crystal  symmetry  lab value  theory  cell volume per atom [Å^3/atom]
Mg5Al3  Amm2  -  DFT (PBE)  20.1
ZrO2  P42/nmc  volume = 11.13 Å³/atom (diffraction)  DFT (PBE)  11.6